Calculated properties

| compound | symmetry | method | mean atomic volume [Å3/atom] | experiment |
|---|---|---|---|---|
| Fe3Ir | I4/mmm | r2SCAN | 12.9 | - |
| SrPd2In | Pmmn | r2SCAN | 23.8 | - |
| Y6Mg23Co | Fm-3m | r2SCAN | 24.3 | - |
| Ce2ONCl | P3m1 | r2SCAN | 20.1 | - |
| LaY3In4 | Pmma | r2SCAN | 27.5 | - |
| CrO3 | C2/c | r2SCAN+rVV10 | 14.2 | CrO3 (Ama2): volume 14.71 Å³/atom (diffraction) |
| La3GaP | C2/m | r2SCAN+rVV10 | 30.9 | - |
| C24H30N8O6S2 | P-1 | r2SCAN+rVV10 | 9.6 | - |
| CoMn5Se12 | C2/m | r2SCAN+rVV10 | 20.6 | - |
| Fe2MnSn | I4mm | r2SCAN | 14.7 | - |
| Co2NiPtAl4 | R-3m | r2SCAN | 12.4 | - |
| Hf2ZnC | R3m | r2SCAN | 16.4 | - |
| BaGeS3 | P21/c | r2SCAN+rVV10 | 24.9 | - |
| LaIn3 | P63/mmc | r2SCAN | 27.0 | - |
| RbSnPO4 | P21/m | r2SCAN | 19.6 | - |
| C14H12O2 | P-1 | r2SCAN+rVV10 | 8.7 | - |